DFT results

1. RbB3O5 (space group P212121): r2SCAN meta-GGA volume 12.5 Å³/atom; vs experimental value: volume = 12.39 Å³/atom (diffraction)